Computed values

Measurements on HoB2 (P6/mmm) find a net moment of 3 μB/atom (in a field of 5 T, at 2 K, by magnetisation, on a single crystal). Within PBE+U, HoB2 (space group P6/mmm) is found to have a net magnetic moment μ of 1.4 μB per atom.